Simulation summary

| formula | space group | case | method | remark | maximum zone-center phonon frequency (no LO-TO splitting) [cm^-1] | experiment |
|---|---|---|---|---|---|---|
| AlZn2Cd3 | #65 | - | DFT-PBEsol | without LO-TO splitting | 192 | - |
| Nb2MoO8 | P1 | +1.6% biaxial strain in the (001) plane | DFT-r2SCAN | without LO-TO splitting | 957 | - |
| InPtRhMn | #216 | - | DFT-r2SCAN | without LO-TO splitting | 201 | - |
| NiPdGe | #129 | - | PET-OMat-S (machine-learned potential) | without LO-TO splitting | 283 | - |
| TiTe2 | #160 | - | r2SCAN+D3(BJ) | without LO-TO splitting | 275 | - |
| β-As2Te3 | R-3m | -1.6% biaxial strain in the (0001) plane | BEEF-vdW | without LO-TO splitting | 200 | unstrained As2Te3 (R-3m): highest zone-centre phonon = 198.3 cm⁻¹ (powder, 295 K, Raman scattering) |
| HgCd2S2Te | #44 | under biaxial strain of +3% in the (010) plane | PET-OMat-S (machine-learned potential) | without LO-TO splitting | 240 | - |
| reidite (ZrSiO4) | - | - | DFT-r2SCAN | without LO-TO splitting | 890 | highest zone-centre phonon = 887 cm⁻¹ (298 K, Raman) |